Computed values

We ran GGA-PBEsol on Ga2AlBAs4 in P3m1 (remark: without LO-TO splitting) and found that its highest Γ-point phonon frequency is 599 cm-1.
When rhombohedral Ca3SiO5 in R3m (-0.5% uniaxial strain along [0001]) is calculated with GGA-PBEsol (remark: without LO-TO splitting), the highest Γ-point phonon frequency is 949 cm-1.
Measurements on unstrained SiO2 (rutile (stishovite), P42/mnm) find a highest zone-centre phonon of 967 cm⁻¹ (Raman scattering). We ran r²SCAN on SiO2 in C2 (-0.8% equibiaxial strain in (010)) (remark: without LO-TO splitting) and found that its highest Γ-point phonon frequency is 1222 cm-1.
When RbKSb2F8 in C2 is calculated with r²SCAN (remark: without LO-TO splitting), the highest Γ-point phonon frequency is 568 cm-1.
Experimentally, C2HgN2S2 (C2/m) at ambient pressure has a highest zone-centre phonon of 2112 cm⁻¹ (Raman spectroscopy). We ran r2SCAN+D3(BJ) on C2HgN2S2 in C2/m (pressure: 1.5 GPa) (remark: without LO-TO splitting) and found that its highest Γ-point phonon frequency is 2144 cm-1.
We ran r²SCAN on MoB3 in R-3m (remark: without LO-TO splitting) and found that its highest Γ-point phonon frequency is 962 cm-1.
When NbPt3 in Pm-3m is calculated with WC (remark: without LO-TO splitting), the highest Γ-point phonon frequency is 168 cm-1.
We ran rVV10 on HfSSe in P3m1 (pressure: 0.5 GPa) (remark: without LO-TO splitting) and found that its highest Γ-point phonon frequency is 311 cm-1.